Simulation summary

As measured, NaAlI4 (Pnma) has a volume of 41.29 Å³/atom (diffraction).
Task: estimate the r2SCAN+rVV10 result for NaAlI4 (No. 14).
Answer: volume per atom 39 A^3/atom